SevenNet-l3i5 (machine-learned potential) predicts that V4CN3 in Pm-3m (remark: without LO-TO splitting) has a highest zone-center phonon frequency of 526 cm⁻¹. LDA predicts that wurtzite aluminium antimonide in P6₃mc (-2.25% biaxial strain in the (10-10) plane, other dimensions held) (remark: without LO-TO splitting) has a highest zone-center phonon frequency of 346 cm⁻¹. In the lab, unstrained AlSb (F-43m) shows a highest zone-centre phonon of 319 cm⁻¹ (infrared reststrahlen reflectivity). PET-MAD-S 1.6 (machine-learned potential) predicts that Sc3In2N5 in I4/mmm (+1% biaxial strain in the (001) plane) (remark: without LO-TO splitting) has a highest zone-center phonon frequency of 631 cm⁻¹. PBEsol predicts that pyrite-type magnesium ditelluride (remark: without LO-TO splitting) has a highest zone-center phonon frequency of 227 cm⁻¹. PET-OMAD-S (machine-learned potential) gives MoP in P-6m2 (-2% biaxial strain in the (10-10) plane) (remark: without LO-TO splitting) a highest zone-center phonon frequency of 420 cm⁻¹. In experiments on unstrained MoP (P-6m2), the highest zone-centre phonon is 409 cm⁻¹ (single crystal, Raman at room temperature). MACE-MPA-0 (machine-learned potential) gives MgMnBi2 in P4/nmm (remark: doubtful: it relaxed to a cell whose proportions differ from the given one's by over 8%; without LO-TO splitting) a highest zone-center phonon frequency of 142 cm⁻¹. PET-OMat-S (machine-learned potential) gives orthorhombic La₃Ru₄Fe₄B₆ in Fmm2 (remark: without LO-TO splitting) a highest zone-center phonon frequency of 618 cm⁻¹. PBEsol predicts that tetragonal ordered Hg₀.₅Zn₀.₅Te in P-4m2 (remark: without LO-TO splitting) has a highest zone-center phonon frequency of 174 cm⁻¹.